CdHgCs4AsP (No. 160)
functional: HSE06
calculated minimum vertical gap between the valence and conduction bands: 1.81 eV
calculated band gap with SOC: 1.55 eV

Sr2ZnCoO4 (P21/m)
functional: r2SCAN+U
calculated minimum vertical gap between the valence and conduction bands: 2.63 eV

Ir2CoS5 (No. 11)
functional: HSE06+D3
calculated minimum vertical gap between the valence and conduction bands: 2.11 eV
crystallographic density D_x: 7.29 g/cm3

Mn4SiTe2 (No. 139)
functional: HSE06
calculated minimum vertical gap between the valence and conduction bands: 1.12 eV
calculated band gap with SOC: 0.95 eV

HfNiNd2As2F4 (No. 156)
functional: HSE06
remark: 4f levels left out
calculated minimum vertical gap between the valence and conduction bands: 1.45 eV

In2Zn2Se5 (No. 7)
functional: r2SCAN+rVV10
calculated minimum vertical gap between the valence and conduction bands: 1.44 eV

Al2Ga3N5 (No. 36)
functional: r²SCAN
calculated minimum vertical gap between the valence and conduction bands: 3.27 eV
experiment: Al0.4Ga0.6N (alloy, wurtzite, P63mc): band gap = 4.22 eV (film, 295 K, optical transmission)

Nb2MgO6 (No. 143)
functional: HSE06
calculated minimum vertical gap between the valence and conduction bands: 4.65 eV
calculated band gap with SOC: 4.55 eV
experiment: Nb2MgO6 (Pbcn): optical gap = 4.2 eV (single crystal, 15 K, optical absorption edge)

Al2Sr2O5 (No. 2)
functional: r²SCAN
calculated minimum vertical gap between the valence and conduction bands: 4.43 eV

MoZnBa2O6 (No. 166)
functional: r²SCAN
calculated minimum vertical gap between the valence and conduction bands: 2.68 eV

BaLaV2O6 (P42/mmc)
functional: r2SCAN+U
calculated minimum vertical gap between the valence and conduction bands: 0.73 eV

AgMgAcSb2 (No. 156)
functional: HSE06
calculated minimum vertical gap between the valence and conduction bands: 1.65 eV